First-principles data

Calculations on tetragonal copper gallium telluride (CuGaTe<sub>2</sub>) (I4/mcm, tetragonal) with r2SCAN meta-GGA yield a density of electronic states g(E) within roughly 0.2 eV on either side of the Fermi level of 0.187 states/eV per atom.
With HSE06 hybrid DFT, we obtain for C54 RuAl<sub>2</sub> (+1.2% strain applied along the [010] axis) a computed bandgap energy of 0.59 eV. When unstrained RuAl2 (Fddd) is measured, the band gap is 0.3 eV (polycrystal, 95% dense, Arrhenius fit of resistivity above 500 K).
With OFR2, we obtain for tetragonal VMo<sub>2</sub> (I4/mmm, tetragonal) a density of electronic states g(E) within roughly 0.2 eV on either side of the Fermi level of 0.512 states/eV per atom and an average v<sub>F</sub> of 6.859 10⁵ m/s.
With DFT-LDA, we obtain for GeSiC2 (R3m) a computed bandgap energy of 0.25 eV.